{"formula": "SiBi4Te7", "sg": "P-3m1", "case": "-1.5% equibiaxial strain in (0001)", "xc": "GFN1-xTB (tight binding)", "volume per atom [Å3/atom]": 28.2}
{"formula": "InGaPSb", "sg": "P3m1", "xc": "BEEF-vdW", "volume per atom [Å3/atom]": 28.6}
{"formula": "CsRbH2", "sg": "P4/mmm", "xc": "DFT-PBEsol", "volume per atom [Å3/atom]": 24.0}
{"formula": "C18H10Cl2N2O4", "sg": "P2_1/c", "case": "P = 2 GPa", "xc": "rVV10", "volume per atom [Å3/atom]": 9.2, "expt.": "C18H10Cl2N2O4 (P21/c) at ambient pressure: volume = 10.73 Å³/atom (305 K, diffraction)"}